First-principles data

* TlLiSe$_2$ (No. 122), (110)-oriented surface, d$_{slab}$ = 8.4 Å: PET-OMAD-S (machine-learned potential) γ$_{surf}$ 0.35 J/m²
* Mo6S7Br (R-3), far pair: DFT (r2SCAN) minimum Br–Br separation 5.481 Å
* SrCaSi (F-43m), neutral Si vacancy, 24-atom cell: SOGGA (remark: doubtful) total spin magnetic moment of the cell 0.500 μ_B, highest spin moment of any atom 0.010 μ_B
* FeTlBr$_4$ (No. 52), (001)-oriented surface, d$_{slab}$ = 5.1 Å: hybrid DFT (HSE06) (remark: not the ground state) electron affinity χ 4.56 eV
* Zn$_5$Se$_3$Te$_2$ (No. 160), (11-20)-oriented surface, d$_{slab}$ = 6.2 Å: vdW-DF IP 5.47 eV
* Nb4AlB (P4/mcc): DFT (r2SCAN) lattice parameter along the a axis 6.058 Å, c-axis lattice parameter 5.085 Å, mass density 7.288 g/cm3, average nearest-neighbor distance ⟨d$_{NN}$⟩ 2.457 Å, smallest interatomic separation 2.440 Å
* ZrHfS$_2$Se$_2$ (No. 8), two-dimensional (2D) nanosheet, 1-layer: rVV10 electron affinity χ 5.18 eV
* Bi$_3$Y$_4$La$_4$Sb (No. 107): DFT (r2SCAN) polycrystalline shear wave velocity 2.154 km/s, Debye temperature derived from elastic moduli 223.4 K
* Hf5C4N (C2/m): r2SCAN+D3(BJ) mean density of states in a window of roughly ±0.4 eV centred on E$_F$ 0.139 states/eV per atom
* La2Pt4PdGa3 (C222), Pb substituting for Ga (8-fold site), 1 in 9: DFT (r2SCAN) substitution energy E$_{sub}$ 0.49 eV
* Al$_3$CuAg (No. 107), (110)-oriented surface, d$_{slab}$ = 11.9 Å: hybrid DFT (HSE06) electron work function 4.31 eV
* WC-type VN (P-6m2): hybrid DFT (HSE06) C$_{33}$ 1055 GPa, C$_{44}$ 317.1 GPa, isotropic Poisson ratio (VRH) 0.190, isotropic aggregate V$_P$ 10.99 km/s, polycrystalline shear wave velocity 6.800 km/s, Debye temperature derived from elastic moduli 1104 K [experiment: VN (B1, Fm-3m): Debye temperature = 420 K (calorimetric, computed per mole of metal atoms only, low-temperature specific heat); VN (Fm-3m): Poisson's ratio = 0.256 (film, VRH average of measured elastic constants)]
* Pd$_6$Y$_2$Sb$_3$ (No. 189), (10-10)-oriented surface, d$_{slab}$ = 6.6 Å: DFT (r2SCAN) calculated band-gap energy 0.00 eV
* Cr3Si-type V$_3$Ge, arsenic atom occupying a vanadium lattice site, 1 out of 24: DFT (r2SCAN) mean density of states in a window of roughly ±0.4 eV centred on E$_F$ 0.916 states/eV per atom
* NbTi$_2$CN$_2$ (No. 107), (100)-oriented surface, d$_{slab}$ = 9.1 Å: r2SCAN+D3(BJ)-ATM electron work function 3.22 eV
* Y2ZrPd9 (P4/mmm), Pt substituting for Pd (site 4 of 4), 1 in 18: DFT (r2SCAN) lattice parameter along the a axis 4.062 Å, c-axis lattice parameter 12.19 Å, average bond length at the dopant site (12 nearest neighbors) 2.865 Å, relative change in mean atomic volume 0.088 %